Computed values

Crystal & Space group & Case & Method & Theoretical smallest direct gap [eV] & observed \\
\hline
(010)-oriented VLiRb$_2$S$_4$ surface & Fddd, #70 & thickness t = 16.3 Å & HISS & 2.541 & - \\
(110)-oriented VKCl$_6$ surface & F$\bar{4}$3m, #216 & thickness t = 17.0 Å & HSE06 hybrid DFT & 1.982 & - \\
(100)-oriented AlAg$_2$BO$_4$ surface & I$\bar{4}$, #82 & thickness t = 9.6 Å & r2SCAN meta-GGA & 1.710 & - \\
(010)-oriented Mg$_3$SSe$_2$ surface & Cc, #9 & thickness t = 6.2 Å & HSE06 hybrid DFT & 3.795 & - \\
Na2TiTeO6 & R-3 & (11-20) surface, 10.8 Å film & HSE06 hybrid DFT & 3.806 & - \\
(11$\bar{2}$0)-oriented ZnMg$_4$Se$_5$ surface & R3m, #160 & thickness t = 8.3 Å & r2SCAN meta-GGA & 3.106 & - \\
SnGeSe4 & C2/c & - & HSE06+D3 & 1.010 & - \\
(100)-oriented silver aluminium oxide surface & Pna2$_1$, #33 & thickness t = 8.0 Å & HISS+SOC & 3.392 & - \\
(100)-oriented SrBa$_2$S$_3$ surface & Immm, #71 & thickness t = 11.0 Å & HSEsol+SOC & 2.611 & - \\
(10$\bar{1}$0)-oriented triberyllium dinitride surface & P6$_3$/mmc, #194 & thickness t = 9.8 Å & SCAN+rVV10 & 3.320 & Be3N2 (Ia-3): band gap 3.8 eV (film, ellipsometry) \\
K2HOCl & P21/m & (010) surface, 8.3 Å film & HISS & 5.671 & - \\
(010)-oriented HgPb$_2$S$_2$I$_2$ surface & C2/m, #12 & thickness t = 6.6 Å & r2SCAN meta-GGA & 2.052 & - \\
InCdPSe & - & (11$\bar{2}$0) thin film, with a thickness of about 8 Å, orientation given in the ordered crystal's own axes & WC & 1.391 & - \\
(11$\bar{2}$0)-oriented Sr$_3$NBi surface & P6$_3$/mmc, #194 & thickness t = 7.2 Å & PBEsol+D3(BJ) & 0.179 & bulk Sr3NBi (Pm-3m): band gap 0.89 eV (powder, diffuse reflectance) \\
(001)-oriented perovskite calcium metaplumbate surface & - & thickness t = 8.5 Å & HSE06 hybrid DFT & 1.715 & - \\
RbI3 & Pnma & (001) surface, 14.7 Å film & HISS & 3.288 & - \\
(11$\bar{2}$0)-oriented Ga$_2$In$_2$N$_3$As surface & R3m, #160 & thickness t = 3.5 Å & rev-vdW-DF2 & 1.639 & - \\
LiNaO$_2$ & P6$_3$/mmc, #194 & - & HISS & 4.888 & - \\
(100)-oriented RaLi$_2$GeSe$_4$ surface & I$\bar{4}$2m, #121 & thickness t = 3.5 Å & N12-SX & 2.667 & - \\
(10$\bar{1}$0)-oriented CuMgP surface & P6$_3$mc, #186 & thickness t = 10.2 Å & sX-LDA & 0.508 & - \\
Sb$_2$S$_2$Te & R3m, #160 & two-dimensional crystal, 1-layer slab & HISS & 1.627 & - \\
SrZn2F6 & C2/m & - & GGA-PBEsol & 4.736 & - \\
(010)-oriented Ga$_3$In$_2$P$_2$Sb$_3$ surface & Cm, #8 & thickness t = 4.2 Å & r2SCAN+D3(BJ)-ATM & 1.828 & - \\
sodium metagallate & I$\bar{4}$2d, #122 & - & SCAN & 3.335 & - \\